First-principles data

Within PET-MAD-S 1.6 (machine-learned potential), tetragonal SrHfCu₂Sb₄ (space group P4mm) (at 2 GPa) is found to have an average volume per atom of 22.3 A^3/atom.

orthorhombic GaBNSb (space group Pmn2₁) was studied in r²SCAN, where its average volume per atom equals 14.8 A^3/atom.

trigonal Ta₄WN₄Cl₄ (space group P3m1) was studied in rev-vdW-DF2, where its average volume per atom equals 17.3 A^3/atom.

FeNbO4 (space group Cmmm) (no spin) was studied in DFT-LDA, where its average volume per atom equals 9.9 A^3/atom. Measurements on FeNbO4 (P2/c) find a volume of 10.82 Å³/atom (diffraction).

trigonal platinum disulfide (space group P3̄m1) was studied in DFT-LDA, where its average volume per atom equals 16.7 A^3/atom. Measurements on it find a volume of 18.26 Å³/atom (diffraction).

AgInCuSn (space group Pm) (at 2 GPa) was studied in PET-OMat-S (machine-learned potential), where its average volume per atom equals 20.3 A^3/atom.

Within PET-OMat-S (machine-learned potential), monoclinic MoTa₂VO₈ (space group Cm) (-1% biaxial strain in the (001) plane) is found to have an average volume per atom of 13.7 A^3/atom.

Within vdW-DF-C09, Rb2Se3 (space group Cmc21) (-1.5% uniaxial strain along [010]) is found to have an average volume per atom of 31.9 A^3/atom. When unstrained Rb2Se3 (Cmc21) is measured, the volume is 34.02 Å³/atom (diffraction).

trigonal WSSe (space group P3̄m1) was studied in PET-OMAD-S+D3(BJ) (machine-learned potential), where its average volume per atom equals 17.6 A^3/atom.

cubic niobium monocarbide (-1.6% biaxial strain in the (001) plane) was studied in DFT-LDA, where its average volume per atom equals 10.6 A^3/atom. In experiments on unstrained NbC (Fm-3m), the volume is 11.16 Å³/atom (diffraction).

Mo5B2Si (space group I4/mcm) (at 2.5 GPa) was studied in PET-MAD-S 1.6 (machine-learned potential), where its average volume per atom equals 12.5 A^3/atom. Measurements on Mo5B2Si (I4/mcm) at ambient pressure find a volume of 12.47 Å³/atom (diffraction).

Within Stillinger-Weber (force field), trigonal Cd₅HgS₂Se₄ (space group P3m1) is found to have an average volume per atom of 26.8 A^3/atom.

Within GGA-PBE, rhombohedral LiFe₆SnGe₃ (space group R3m) (-0.8% biaxial strain in the (0001) plane) is found to have an average volume per atom of 13.6 A^3/atom.

hexagonal Ta₂WCN₂ (space group P6̄m2) was studied in GGA-PBEsol, where its average volume per atom equals 10.6 A^3/atom.

Within GGA-PBEsol, antifluorite lithium telluride is found to have an average volume per atom of 22.3 A^3/atom. Measurements on it find a volume of 22.93 Å³/atom (diffraction).

Within r²SCAN+D3(BJ)-ATM, beta-indium monoselenide is found to have an average volume per atom of 29.9 A^3/atom.

Hf2Ta3NbC6 (space group Pm) (-3% biaxial strain in the (001) plane) was studied in MACE-MPA-0 (machine-learned potential), where its average volume per atom equals 11.1 A^3/atom.

Ge2Si3C3Sn2 (space group P3m1) was studied in rVV10, where its average volume per atom equals 17.2 A^3/atom.

Within vdW-DF, Ag3In (space group P-3m1) is found to have an average volume per atom of 21.1 A^3/atom. When Ag3In (Pm-3m) is measured, the volume is 17.79 Å³/atom (diffraction).

TaNb3 (space group Fm-3m) (+2% biaxial strain in the (001) plane) was studied in GGA-PBEsol, where its average volume per atom equals 17.8 A^3/atom.

Within rigid-ion Morse (force field), SnZrSi2O8 (space group P3m1) is found to have an average volume per atom of 23.1 A^3/atom.

Within GGA-PBEsol, trigonal magnesium germanium nitride (space group P3m1) (at 2 GPa) is found to have an average volume per atom of 11.8 A^3/atom.

Within PET-MAD-S 1.6 (machine-learned potential), trigonal Sc₂InN₃ (space group P3̄m1) is found to have an average volume per atom of 11.7 A^3/atom.

Within GGA-PBE, rhombohedral TaMo₃ (space group R3̄m) is found to have an average volume per atom of 16.4 A^3/atom.

Ru2Ni (space group C2/m) (-1% biaxial strain in the (001) plane) was studied in GGA-PBEsol, where its average volume per atom equals 12.3 A^3/atom.

Within GGA-PBEsol, tetragonal CsAgPb₂I₆ (space group P4/mmm) is found to have an average volume per atom of 46.7 A^3/atom.

hexagonal Bi₂GaInO₆ (space group P6̄m2) was studied in GGA-PBEsol, where its average volume per atom equals 14.4 A^3/atom.

Within GGA-PBEsol, orthorhombic Nb₂Mo (space group Fmmm) is found to have an average volume per atom of 16.7 A^3/atom.

Within vdW-DF-cx, Na2PdAgF6 (space group Fm-3m) is found to have an average volume per atom of 15.5 A^3/atom.

trigonal GaAl₄BN₆ (space group P3m1) was studied in GGA-PBEsol, where its average volume per atom equals 9.9 A^3/atom.

Within EAM (force field), orthorhombic TiTa (space group Cmmm) is found to have an average volume per atom of 17.9 A^3/atom.

Pt6GaAl (space group P4/mmm) (at 1.5 GPa) was studied in GGA-PBEsol, where its average volume per atom equals 14.5 A^3/atom.